- rock salt strontium sulfide, +4.5% biaxial strain in the (111) plane, other dimensions held: GW (G0W0@PBE) computed E_gap 4.05 eV; vs experimental value: unstrained SrS (face-centred cubic, Fm-3m): band gap 4.3 eV
- Ca2N (R-3m), -1.5% biaxial strain in the (0001) plane: DFT (PBEsol) density of states N(E) averaged over approximately E_F ± 0.2 eV 0.287 states/eV per atom, average Fermi velocity 4.726 10⁵ m/s, polarization-averaged intraband plasma energy 2.743 eV, intraband plasma frequency ω_p (E ∥ ab) 3.286 eV, unscreened plasma frequency along c 0.990 eV, directionally averaged resistivity–mean free path product 31.08 10⁻¹⁶ Ω m²; vs experimental value: unstrained Ca2N (R-3m): plasma energy 2.78 eV (Drude-Lorentz fit to reflectivity)